DFT results

Calculations on MgBe2H6 in P21/c with DFT-r2SCAN yield a bulk modulus B_0 of 12 GPa. With r2SCAN+U, we obtain for SrAcFeTaO6 in Pc a bulk modulus B_0 of 148 GPa. With DFT-r2SCAN, we obtain for eskolaite (chromia) a bulk modulus B_0 of 234 GPa. Measurements on Cr2O3 (R-3c) find a bulk modulus of 231 GPa (powder, X-ray diffraction under hydrostatic compression). Calculations on K2Na2Ba3SrIr12Ge12 in P4mm with DFT-r2SCAN yield a bulk modulus B_0 of 52 GPa. With DFT-r2SCAN, we obtain for Mn4C in Pm-3m a bulk modulus B_0 of 103 GPa. Calculations on MoFeGe in Pnma with DFT-r2SCAN yield a bulk modulus B_0 of 185 GPa. Calculations on Ca2LuY2Co5C5 in P42/mmc with DFT-r2SCAN yield a bulk modulus B_0 of 114 GPa. Calculations on Fr2CsSb in Fm-3m with r2SCAN+rVV10 yield a bulk modulus B_0 of 13 GPa. With DFT-r2SCAN, we obtain for Zr3Sb2O10 in P-1 a bulk modulus B_0 of 107 GPa. Calculations on cubic vacancy-ordered double perovskite rubidium hexaiodotellurate with r2SCAN+rVV10 yield a bulk modulus B_0 of 15 GPa. Calculations on La2Be2GeSi in P-6m2 with DFT-r2SCAN yield a bulk modulus B_0 of 82 GPa. With r2SCAN+U, we obtain for NiIrO4 in Cmmm a bulk modulus B_0 of 191 GPa. With r2SCAN+U+rVV10, we obtain for Tl2Mn2(SO4)3 in P213 a bulk modulus B_0 of 54 GPa. Calculations on ZrIrB2 in Pnma with DFT-r2SCAN yield a bulk modulus B_0 of 250 GPa. With r2SCAN+U, we obtain for Er6Mn5O18 in P21/c a bulk modulus B_0 of 174 GPa. With DFT-r2SCAN, we obtain for FeCo4Ga in C2/m a bulk modulus B_0 of 181 GPa.